tetragonal O4TaTi (I41md) / DFT-r2SCAN / mean atomic volume: 11.4 Å³ per atom
cubic OSm (Fm-3m), pressure: 12 GPa / DFT-PBE / mean atomic volume: 14.5 Å³ per atom; vs observed: OSm (Fm-3m) at ambient pressure: volume = 15.52 Å³/atom (diffraction)
orthorhombic AlGaMn2 (Pmmm), antiferromagnetic order between adjacent (001) planes / DFT-PBE / mean atomic volume: 13.6 Å³ per atom
Heusler CuNi2Sn / DFT (LDA) / mean atomic volume: 12.5 Å³ per atom; vs observed: volume = 13.05 Å³/atom (diffraction)
tetragonal CCd2Na4S2 (P4/mmm) / PET-OMat-S (machine-learned potential) / mean atomic volume: 21.5 Å³ per atom
hexagonal GaP, +0.5% [11-20] uniaxial strain / DFT-PBEsol / mean atomic volume: 20.1 Å³ per atom; vs observed: unstrained GaP (F-43m): volume = 20.24 Å³/atom (diffraction)
monoclinic BiN2OSb (Cc) / DFT (LDA) / mean atomic volume: 15.5 Å³ per atom
trigonal Mo3S4Se4V (P3m1) / PBE+D3(BJ) / mean atomic volume: 18.3 Å³ per atom
trigonal AgIn (P3m1) / PET-OMat-S (machine-learned potential) / mean atomic volume: 21.8 Å³ per atom
orthorhombic B2Os (Pmmn) / PET-OMat-S (machine-learned potential) / mean atomic volume: 9.3 Å³ per atom; vs observed: volume = 9.14 Å³/atom (diffraction)
HfSnS2Se2 (P3m1), -2.25% uniaxial strain along [11-20] / SevenNet-l3i5+D3(BJ) (machine-learned potential) / mean atomic volume: 23.7 Å³ per atom
gamma-AgI, biaxially strained by -1.5% in the (001) plane / DFT-PBE / mean atomic volume: 36.1 Å³ per atom; vs observed: unstrained AgI (F-43m): volume = 34.31 Å³/atom (diffraction)
trigonal CSi3Sn2 (P3m1) / DFT-r2SCAN / mean atomic volume: 20.9 Å³ per atom
orthorhombic N3NbTi2 (Immm), +0.75% [100] uniaxial strain / PET-OMat-S (machine-learned potential) / mean atomic volume: 10.1 Å³ per atom
Cu2InGaTe4 (I-4) / SevenNet-l3i5 (machine-learned potential) / mean atomic volume: 29.7 Å³ per atom
rhombohedral N5Ta3Zr2 (R-3m), pressure: 20 GPa / MACE-MPA-0 (machine-learned potential) / mean atomic volume: 10.8 Å³ per atom
fluorite-type Al2Cu (Fm-3m), at 5 GPa / DFT-PBE / mean atomic volume: 15.6 Å³ per atom; vs observed: Al2Cu (I4/mcm) at ambient pressure: volume = 14.96 Å³/atom (diffraction)
2H-Se2W, biaxially strained by -2.4% in the (0001) plane / PET-OMat-S+D3(BJ) (machine-learned potential) / mean atomic volume: 19.3 Å³ per atom; vs observed: unstrained Se2W (P63/mmc): volume = 20.26 Å³/atom (diffraction)
hexagonal GaInSe2 (P-6m2) / PET-OMAD-S+D3(BJ) (machine-learned potential) / mean atomic volume: 25.2 Å³ per atom
rhombohedral CdCs2O6SSe (R3m), pressure: 1.5 GPa / DFT-r2SCAN / mean atomic volume: 17.7 Å³ per atom
TaRhCo2 (P4/mmm) / DFT-PBEsol / mean atomic volume: 12.5 Å³ per atom
trigonal Nb3Se2Te4 (P3m1) / PBE+D3(BJ) / mean atomic volume: 23.7 Å³ per atom
orthorhombic CoGa9Ni2Sm2 (Cmcm) / DFT-PBE / mean atomic volume: 16.4 Å³ per atom
rhombohedral C7PbSi6 (R3m) / DFT-PBEsol / mean atomic volume: 11.3 Å³ per atom
MgZr2O5 (Cmcm), at 5 GPa / DFT-PBEsol / mean atomic volume: 13.0 Å³ per atom
rhombohedral N2NaTa (R-3m), biaxially strained by +3% in the (0001) plane / DFT-PBEsol / mean atomic volume: 12.4 Å³ per atom
AlCdInO4 (R3m), at 7.5 GPa / DFT-r2SCAN / mean atomic volume: 11.7 Å³ per atom
cubic AgTi3 (Pm-3m), biaxially strained by -1% in the (001) plane / PET-OMat-S (machine-learned potential) / mean atomic volume: 17.0 Å³ per atom; vs observed: unstrained AgTi3 (P4/mmm): volume = 17.31 Å³/atom (diffraction)
orthorhombic Cu4NiPdSn2 (Pmm2), biaxially strained by -1% in the (001) plane / DFT-PBEsol / mean atomic volume: 13.8 Å³ per atom
InGaSb2 (P3m1), -3.6% biaxial strain in the (10-10) plane / DFT-PBEsol / mean atomic volume: 30.2 Å³ per atom
trigonal GeSSe (P3m1) / DFT (LDA) / mean atomic volume: 20.2 Å³ per atom
rock-salt InN (Fm-3m), -0.8% [001] uniaxial strain / DFT-PBE / mean atomic volume: 13.0 Å³ per atom; vs observed: unstrained InN (P63mc): volume = 15.39 Å³/atom (diffraction)